Computed values

Ag3TaS3Se (R3m)
functional: DFT (PBEsol)
remark: without LO-TO splitting
highest phonon wavenumber at q = 0 (without LO–TO splitting): 390 1/cm

Ga4In2PSb5 (#156), under biaxial strain of +1.2% in the (11-20) plane
functional: DFT (PBEsol)
remark: without LO-TO splitting
highest phonon wavenumber at q = 0 (without LO–TO splitting): 325 1/cm

potassium diiodoaurate (#194)
functional: r2SCAN meta-GGA
remark: without LO-TO splitting
highest phonon wavenumber at q = 0 (without LO–TO splitting): 205 1/cm

Mg2CdHgS2Se2 (#25), under biaxial strain of -1.5% in the (010) plane
functional: r2SCAN meta-GGA
remark: without LO-TO splitting
highest phonon wavenumber at q = 0 (without LO–TO splitting): 349 1/cm

LaAgGa2Al (#119)
functional: DFT (PBEsol)
remark: without LO-TO splitting
highest phonon wavenumber at q = 0 (without LO–TO splitting): 263 1/cm

Cr6O (#162)
functional: GAM
remark: without LO-TO splitting
highest phonon wavenumber at q = 0 (without LO–TO splitting): 548 1/cm

Ti2Pt2GeC (#160)
functional: DFT (PBEsol)
remark: without LO-TO splitting
highest phonon wavenumber at q = 0 (without LO–TO splitting): 349 1/cm

Ge2BiSbS5 (#160)
functional: r2SCAN+rVV10
remark: without LO-TO splitting
highest phonon wavenumber at q = 0 (without LO–TO splitting): 291 1/cm

NiAg2Sn2 (#187), in the unit cell of NiCu2Sn2
functional: DFT (PBEsol)
remark: without LO-TO splitting
highest phonon wavenumber at q = 0 (without LO–TO splitting): 310 1/cm

Ba2SrF6 (#71)
functional: DFT (PBEsol)
remark: without LO-TO splitting
highest phonon wavenumber at q = 0 (without LO–TO splitting): 313 1/cm

KLiSnS2 (C2/m), at 2 GPa
functional: DFT (PBEsol)
remark: without LO-TO splitting
highest phonon wavenumber at q = 0 (without LO–TO splitting): 479 1/cm

Rb2La2SSe3 (P3m1)
functional: SevenNet-0+D3(BJ) (machine-learned potential)
remark: without LO-TO splitting
highest phonon wavenumber at q = 0 (without LO–TO splitting): 222 1/cm

Ti2BC (#38)
functional: HSE06 hybrid DFT
remark: without LO-TO splitting
highest phonon wavenumber at q = 0 (without LO–TO splitting): 717 1/cm

Y2SeS (R3m)
functional: r2SCAN meta-GGA
remark: without LO-TO splitting
highest phonon wavenumber at q = 0 (without LO–TO splitting): 315 1/cm

Zr2PbGeS6Se2 (#8), under 6 GPa
functional: r2SCAN+D3(BJ)
remark: without LO-TO splitting
highest phonon wavenumber at q = 0 (without LO–TO splitting): 535 1/cm

pyrite-type palladium diselenide
functional: PET-OMAD-S (machine-learned potential)
remark: without LO-TO splitting
highest phonon wavenumber at q = 0 (without LO–TO splitting): 191 1/cm
measured: PdSe2 (orthorhombic puckered pentagonal layered, Pbca): highest zone-centre phonon 271.5 cm⁻¹ (300 K, Raman)

Cu2CdSiS2Te2 (C2)
functional: r2SCAN meta-GGA
remark: without LO-TO splitting
highest phonon wavenumber at q = 0 (without LO–TO splitting): 464 1/cm

Cd2HgZnS4 (#160), uniaxial strain ε = +1% along [1-100]
functional: PET-OMat-S (machine-learned potential)
remark: without LO-TO splitting
highest phonon wavenumber at q = 0 (without LO–TO splitting): 302 1/cm

InAlAsSb (#25), uniaxial strain ε = -1.2% along [010]
functional: MACE-MPA-0 (machine-learned potential)
remark: without LO-TO splitting
highest phonon wavenumber at q = 0 (without LO–TO splitting): 310 1/cm

TaPt2 (#63), +1.5% [100] uniaxial strain, lateral dimensions fixed
functional: DFT (PBEsol)
remark: without LO-TO splitting
highest phonon wavenumber at q = 0 (without LO–TO splitting): 171 1/cm

M-yttrium tantalate, under 4.5 GPa
functional: HSE06 hybrid DFT
remark: without LO-TO splitting
highest phonon wavenumber at q = 0 (without LO–TO splitting): 843 1/cm
measured: YTaO4 (C2/c) at ambient pressure: highest zone-centre phonon 825 cm⁻¹ (powder, Raman at room temperature)

Fr2AgYBr2Cl4 (I4/mmm)
functional: r2SCAN meta-GGA
remark: without LO-TO splitting
highest phonon wavenumber at q = 0 (without LO–TO splitting): 264 1/cm

hcp Ir (P63/mmc), +3.6% biaxial strain in the (11-20) plane, other dimensions held
functional: HSE06 hybrid DFT
remark: without LO-TO splitting
highest phonon wavenumber at q = 0 (without LO–TO splitting): 133 1/cm

TiRh2In (Fm-3m), on the lattice of MgRh2In
functional: DFT (PBEsol)
remark: without LO-TO splitting
highest phonon wavenumber at q = 0 (without LO–TO splitting): 202 1/cm